Simulation summary

We ran hybrid DFT (HSE06) on monoclinic BeZnPN₃ [Cc, monoclinic] and found that its calculated Eg^dir is 6.36 eV.

We ran hybrid DFT (HSE06) on Li2S [Pnma] and found that its calculated Eg^dir is 5.14 eV.

We ran DFT (r2SCAN) on half-Heusler BiPdY and found that its calculated Eg^dir is 0.18 eV. When it is measured, the band gap is 0.1 eV (4.6 K, scanning tunnelling spectroscopy).

We ran HSEsol on trigonal Cd₃PCl₃ [P-3m1, trigonal] and found that its calculated Eg^dir is 3.08 eV, its density is 4.43 g/cm³ and its energy relative to the most stable decomposition products is 6 meV per atom. As measured, Cd3PCl3 (trigonal, P-3) has a density of 4.4 g/cm³ (powder, measured density).

We ran DFT (r2SCAN) on rhombohedral potassium cadmium phosphide KCd₄P₃ [R-3m, rhombohedral] and found that its calculated Eg^dir is 0.34 eV.

When cubic lithium yttrium iron hydride LiYFeH₆ [F-43m, cubic] is calculated with DFT-PBE, the calculated Eg^dir is 1.64 eV.

We ran r²SCAN+U on RbCuCoF7 [P21] and found that its calculated Eg^dir is 1.98 eV.

We ran HSEsol on KNa2Sb [Fm-3m] and found that its calculated Eg^dir is 1.45 eV, its density is 3.06 g/cm³ and its energy relative to the most stable decomposition products is -7 meV per atom. Experiment gives it a band gap of 1.0 eV (cubic, AlCu2Mn type, p-type).

When CsTlAg2Se2 [P4mm] is calculated with hybrid DFT (HSE06), the calculated Eg^dir is 1.82 eV.

We ran r²SCAN+rVV10 on Rb6Tl8O6Te [R-3] and found that its calculated Eg^dir is 0.93 eV.

When monoclinic potassium silver gold selenide KAgAu₂Se₂ [C2/m, monoclinic] is calculated with hybrid DFT (HSE06), the calculated Eg^dir is 2.59 eV, the density is 6.27 g/cm³ and the energy relative to the most stable decomposition products is -16 meV per atom.

When MnPd2F6 [P21] is calculated with r²SCAN+U, the calculated Eg^dir is 1.54 eV.

When α-PtO₂ [P6₃mc, hexagonal] is calculated with hybrid DFT (HSE06), the calculated Eg^dir is 3.55 eV.

When tetragonal AlLiSiO₄ [I-4, tetragonal] is calculated with hybrid DFT (HSE06), the calculated Eg^dir is 7.69 eV.

When tetragonal sodium thallium selenide NaTl₃Se₄ [P4/nbm, tetragonal] is calculated with hybrid DFT (HSE06), the calculated Eg^dir is 1.48 eV.

When trigonal Zr₂HfSe₄S₂ [P3m1, trigonal] is calculated with hybrid DFT (HSE06), the calculated Eg^dir is 1.65 eV.